| Formula | Space group | Case | Method | Remark | Result | experiment |
|---|---|---|---|---|---|---|
| orthorhombic S | Pmma | - | PBE | - | DOS within ~0.4 eV of E_F 0.430 states/eV per atom | - |
| orthorhombic TiTaC | Imma | - | PBEsol | - | mean atomic volume 13.2 Å³ per atom | - |
| trigonal ordered Sn0.2Si0.8C | P3m1 | - | PBE+D3(BJ) | - | hole effective mass (harmonic mean over directions) 0.610 m0 | - |
| layered alpha-LiAlO2 | - | ε_biax = -0.75% in the (0001) plane | r2SCAN+D3(BJ) | - | calculated VBM–CBM gap 7.62 eV | - |
| rhombohedral TiNbAl2 | R-3m | - | PET-OMat-S (machine-learned potential) | - | enthalpy of formation -0.15 eV per atom | - |
| orthorhombic Sr2Mn2O5 | Pbam | ferromagnetic order | PBEsol | - | enthalpy of formation -2.35 eV per atom | - |
| rock salt GaN | Fm-3m | - | PBE | - | E − E_WZ 479.3 meV atom⁻¹ | - |
| monoclinic Zn2Hg2SeTe3 | Cm | - | Stillinger-Weber (force field) | - | lowest optical-branch frequency at the BZ center (negative for an imaginary mode) 38.80 cm⁻¹ | - |
| monoclinic SnGeS2Se2 | Pm | +0.8% uniaxial deformation along [001] | PBE+D3(BJ) | without LO-TO splitting | highest-frequency Γ mode without LO–TO splitting 326 cm⁻¹ | - |
| rhombohedral Ba2HgAl2O6 | R-3m | - | PBEsol | - | enthalpy of formation -2.17 eV per atom | - |
| rhombohedral ZnSnO3 | R32 | - | SevenNet-0 (machine-learned potential) | - | bulk elastic modulus 153 GPa | - |
| monoclinic HfGeO4 | P2/c | - | PBE | doubtful | hole effective mass (harmonic mean over directions) 1.736 m0 | - |
| tetragonal NaLaSbI | P4/mmm | - | PBE+D3 | - | mean atomic volume 33.8 Å³ per atom | - |
| rhombohedral Bi2AlFeO6 | R3 | - | PBEsol | not the ground state | bulk elastic modulus 126 GPa | - |
| orthorhombic KCNTe | Pbcm | - | r²SCAN | - | electron effective mass 0.84 m0 | - |
| monoclinic ordered Hf0.5Zr0.5Cl4 | P2 | ε_biax = +1% in the (001) plane | optB88-vdW | - | calculated VBM–CBM gap 3.41 eV | - |
| trigonal AgInSn | P3m1 | at the lattice parameters of CuInSn | PBE | - | mean distance to the closest neighbouring atom 2.820 angstrom; Ag-site bond length averaged over the 6 nearest neighbours 2.822 angstrom | - |
| cubic Ba3PbO | Pm-3m | at the lattice parameters of Sr3PbO | SevenNet-l3i5 (machine-learned potential) | - | polycrystalline longitudinal elastic wave velocity v_l 3.946 km/s; transverse acoustic velocity v_T in polycrystalline form 1.695 km/s; Θ_D (elastic) 186.8 K | - |
| WVSe3Te | - | 2D sheet | LDA | doubtful | workfunction 5.58 eV | - |
| orthorhombic Sr2TiSnO6 | Pmm2 | at a pressure of 2.5 GPa | LDA | doubtful | hole effective mass (harmonic mean over directions) 1.074 m0 | - |
| orthorhombic HfZrTi2N4 | Pmmm | ε_biax = +2.4% in the (100) plane | PBEsol | - | calculated VBM–CBM gap 0.00 eV | - |
| B20 MnSi | P213 | +1% biaxial strain in the (001) plane | PBE | - | mean atomic volume 11.8 Å³ per atom | unstrained MnSi (P213): volume = 11.82 Å³/atom (diffraction) |
| trigonal Ru2IrCo | P3m1 | - | PBE | - | DOS within ~0.4 eV of E_F 1.028 states/eV per atom; spin polarisation near the Fermi level -7.20 %; highest spin moment of any atom 1.787 μ_B | - |
| tetragonal WCrO4 | P-421m | ε_biax = +3% in the (110) plane | r²SCAN | - | highest spin moment of any atom 2.409 μ_B | - |